BaPdS2 in Cmcm; r2SCAN+rVV10; V/N: 25.3 A^3/atom
BeSiAs2 in P-4m2; r2SCAN+rVV10; V/N: 18.8 A^3/atom
Sr5Bi2Te2 in R-3m; r2SCAN+rVV10; V/N: 39.6 A^3/atom
Hf2ZnGeSi2Se in P4/nmm; r²SCAN; V/N: 17.1 A^3/atom
AgSnF6 in P-1; r2SCAN+rVV10; V/N: 13.9 A^3/atom; vs experimental value: volume 14.73 Å³/atom (diffraction)
Sc2NS in P63/mmc; r²SCAN; V/N: 14.3 A^3/atom
Ag9Zr3O16 in P-4; r²SCAN; V/N: 12.0 A^3/atom
BaAgCuGeS4 in C2; r²SCAN; V/N: 23.1 A^3/atom
CaNi6InN2 in Fm-3m; r²SCAN; V/N: 11.6 A^3/atom
Pb2Sc6N3S2 in P-3m1; r²SCAN; V/N: 17.2 A^3/atom
SrAu2SnS4 in C222_1; r²SCAN; V/N: 24.7 A^3/atom
ordered Fe2Ge0.5Si0.5 in P4/nmm; r²SCAN; V/N: 11.8 A^3/atom
Sc3Zr6Ga2Ge6Te in Pmmn; r2SCAN+rVV10; V/N: 19.5 A^3/atom
Sr2SnS3 in P-3m1; HSE06+D3; V/N: 25.6 A^3/atom
Mg2B3 in R-3m; r²SCAN; V/N: 10.7 A^3/atom
NiPtGeSi in P21/m; r²SCAN; V/N: 14.2 A^3/atom